Sm3InS6 (Pnnm): theory against experiment

Volume: calculated: r2SCAN meta-GGA 22.36 Å³/atom | measured: 21.95 Å³/atom (diffraction)